Calculated properties

Crystal; Space group; Case; Method; Remark; Result; experiment
chalcopyrite AgInTe₂; -; -; PBEsol; -; formation energy from the elements -0.22 eV atom⁻¹; formation enthalpy = -115 kJ/mol (at 298 K, by electromotive force measurements)
Rb4HI3; Cmmm; -; PBEsol; -; "average high-frequency dielectric constant 2.890; mean long-wavelength refractive index 1.700"; -
PbSn2ZnS4; Cm; -; HSEsol; without LO-TO splitting; highest Γ-point phonon frequency 327 cm^-1; -
FeGa; P6/mmm, #191; -; HISS; -; calculated energy band gap 0.00 eV; -
PbSnSSe; R3m, #160; +2.4% equibiaxial strain in (0001); r2SCAN; without LO-TO splitting; highest Γ-point phonon frequency 220 cm^-1; -
Nb₃CoAl₃Ga₂; P6̄2m, #189; -; HSE12; doubtful: the cell isn't fully relaxed; "electronic density of states near the Fermi level (within about 0.2 eV) 0.293 states/eV per atom; spin polarisation of the electronic states near the Fermi level -18.46 %; largest single-site spin moment (m_max) 1.636 Bohr magnetons"; -
GaB₃As₂PSb; Cm, #8; -; HSE06; -; formation energy from the elements 0.07 eV atom⁻¹; -
Sn₅C; P6̄m2, #187; -; r2SCAN; -; lowest Γ-point phonon frequency excluding acoustic modes (imaginary reported as negative) 21.96 cm^-1; -
In₂GaTe₃; P3̄m1, #164; -; HSE06; -; calculated energy band gap 0.00 eV; -
ordered In₀.₂₅Al₀.₇₅As₀.₂₅P₀.₇₅; Amm2, #38; -; PBEsol+SOC; without LO-TO splitting; highest Γ-point phonon frequency 414 cm^-1; -
Mo₂RuRh₃Si₂; I4mm, #107; -; PBEsol; -; "electronic density of states near the Fermi level (within about 0.4 eV) 0.514 states/eV per atom; highest phonon frequency at q = 0 for the cell used in the calculation 388.2 cm^-1"; -
Sn3Se2Te4; P-3m1; on the lattice of Zr3Se2Te4; rVV10; -; electronic density of states near the Fermi level (within about 0.2 eV) 0.533 states/eV per atom; -
K₂AlO₂F; P3̄m1, #164; using the K₂RhO₂F cell parameters; HSE06; -; calculated minimum direct band gap 5.292 eV; -
ordered Rb₀.₅K₀.₅S₀.₅Se₀.₅; P3m1, #156; -; PET-OMat-S (machine-learned potential); -; volume per atom 36.1 Å3/atom; -
Si3GeN4O2; P1; -; PBEsol; -; "highest phonon frequency at q = 0 for the cell used in the calculation 982.1 cm^-1; mixing enthalpy with respect to Cc Ge₂N₂O and Cc Si₂N₂O 4.942 meV/atom"; -
KMgPCl₆; P312, #149; -; r2SCAN; -; volume per atom 27.3 Å3/atom; -